Simulation summary

According to LDA, a 2D slab of vanadium trichloride (VCl3) (R-3) (2 layers thick) has a vacuum work function of 5.91 eV.
According to PBEsol, the (001) pyrite-type platinum dibismuthide surface (Pa-3) (13.4 Å thick) has a vacuum work function of 4.15 eV.
According to HSE06@PBE, the (100) SnSiO4 surface (P-421m) (6.8 Å thick) has an E_vac − E_CBM of 5.35 eV.
At the revTPSS level, Al7P2As5 (R3m) shows a calculated largest energy gap near the Fermi level of 1.421 eV and a calculated E_gap (HOMO-LUMO) of 1.421 eV.
According to PBEsol, the (100) surface of yttrium orthotantalate (YTaO4) (I-4m2) (8.0 Å thick) (remark: doubtful: it includes the strain energy of another functional's geometry) has a surface energy per unit area of 0.69 J m⁻².
At the LDA level, the (0001) ilmenite-type LN surface (R-3) (18.9 Å thick) shows an IP of 7.06 eV.
According to AM05, arsenic incorporated on the sulfur sublattice in a sheet of gallium monosulfide (GaS) (biaxial strain ε∥ = +1.2%, As doping level 12.5%) has a calculated largest energy gap near the Fermi level of 1.582 eV and a calculated E_gap (HOMO-LUMO) of 0.097 eV.
At the r2SCAN level, the (10-10) wurtzite zinc(II) oxide surface (P63mc) (11.2 Å thick) shows an E_vac − E_CBM of 4.71 eV. As measured, it has an electron affinity of 4.6 eV ((10-10) face).
At the LDA level, a sheet of PbTiCl3I3 (P3) (1 layer) shows a calculated minimum vertical band gap of 1.232 eV.
At the PET-OMat-S (machine-learned potential) level, pyrite-type palladium diselenide shows an average volume per atom of 20.6 Å3/atom. In experiments on PdSe2 (Pbca), the volume is 21.20 Å³/atom (diffraction).
At the PBEsol level, the (010) W5Mo surface (Cmmm) (6.7 Å thick) shows a surface energy per unit area of 3.59 J m⁻².
According to PET-OMat-S (machine-learned potential), the (001) FeCo2 surface (I4/mmm) (10.6 Å thick) has a surface energy per unit area of 2.69 J m⁻².
According to PBEsol, the (100) MnCoAs surface (Pmm2) (12.4 Å thick) has a net spin moment of 0.99 μB per atom.
At the PBE level, the (001) B11 TiCu surface (5.9 Å thick) shows a vacuum work function of 4.13 eV.
At the vdW-DF-C09 level, a film with its surfaces parallel to the (111) planes of LiAu3 (approximately 9 Å thick) shows a vacuum work function of 4.55 eV.
At the r2SCAN level, a neutral germanium vacancy (next to 4 Ge) in Ge2Si (Cm) (30-atom simulation cell, Ge-rich chemical potentials) (remark: doubtful: it includes the strain energy of another functional's geometry) shows a defect formation enthalpy ΔHf of 3.45 eV.
According to PBE, Zn2SeTe (R3m) has an average volume per atom of 26.5 Å3/atom.
According to vdW-DF-cx, neutral yttrium on the potassium site in KYOS (Pmm2) (32-atom supercell) has a total magnetization of the cell of 0.000 μB and a largest atomic spin magnetic moment of 0.000 μB.
According to PBE+D3(BJ), HfZrCl8 (P2) has a mean interatomic distance between hafnium and its 6 nearest neighbouring atoms of 2.483 Å and a mean interatomic distance between zirconium and its 6 nearest neighbouring atoms of 2.499 Å.
At the revPBE level, SrCuP (P63/mmc) shows an average DOS within approximately ±0.4 eV of the Fermi level of 0.140 states/eV per atom.
At the PBE level, antimony incorporated on the zirconium sublattice in ZrWSe2Te2 (P3m1) (1/4 substitution) (remark: doubtful: it includes the strain energy of another functional's geometry) shows an energy of substitution of 3.66 eV.
According to PBE+D3(BJ), WSSe (R3m) has a calculated band gap Eg of 0.83 eV. As measured, WSSe (R3m) has an optical gap of 1.77 eV (film, 1 layer, 295 K, micro-photoluminescence peak).
At the PBEsol level, the (100) surface of orthorhombic NiGe (Pnma) (5.3 Å film) shows a surface energy per unit area of 1.87 J m⁻².
At the SCAN level, LiY3S3Te2 (P-62m) shows a formation energy from the elements of -1.55 eV atom⁻¹.
According to r²SCAN+rVV10, the neutral tellurium self-interstitial in Mo2Se3Te (P3m1) (24-atom simulation cell, with respect to the elemental phases) (remark: doubtful: it includes the strain energy of another functional's geometry) has a defect formation enthalpy ΔHf of 4.17 eV.
According to PBEsol, Cu3AgO2 (R-3m) has an average volume per atom of 13.8 Å3/atom.
According to r2SCAN, iodine incorporated on the sulfur sublattice (4-fold site) in KCu4S3 (P4/mmm) (1/12 substitution) has an average DOS within approximately ±0.4 eV of the Fermi level of 0.415 states/eV per atom.
At the PBEsol level, a neutral gallium vacancy (site 3 of 3) in In2Ga3AlN6 (Cm) (24-atom supercell) shows a total magnetization of the cell of 2.932 μB and a largest atomic spin magnetic moment of 0.486 μB.
At the r²SCAN+D3(BJ) level, a 2D slab of InGaS2 (R3m) (1 layer thick) shows a calculated minimum vertical band gap of 2.536 eV.
At the PBEsol level, TiW2 (Cmmm) (remark: doubtful: it includes the strain energy of another functional's geometry) shows a formation energy from the elements of -0.03 eV atom⁻¹.
At the PBEsol level, Co3NiH4 (Pm-3m) shows a net spin moment of 0.43 μB per atom.
According to PBE, a 2D slab of Mo4Se5S3 (remark: doubtful: it includes the strain energy of another functional's geometry) has a formation energy from the elements of -0.75 eV atom⁻¹.